crystal & space group & method & elastic modulus C33 [GPa] & elastic modulus C44 [GPa] & elastic modulus C66 [GPa] & experimental value \\
\hline
perovskite O3TiY & - & r2SCAN+U & 290 & 70.7 & 94.7 & - \\
rock-salt CsH & Fm-3m & rev-vdW-DF2 & 27.0 & 5.0 & 5.0 & - \\
franklinite (Fe2O4Zn) & - & r2SCAN & 249 & 90.3 & 90.3 & C44 75.9 GPa (single crystal, 0 K, ultrasound velocity) \\
Gd3Ga5O12 & Ia-3d & BLYP & 232 & 79.2 & 79.2 & C44 90.4 GPa (garnet) \\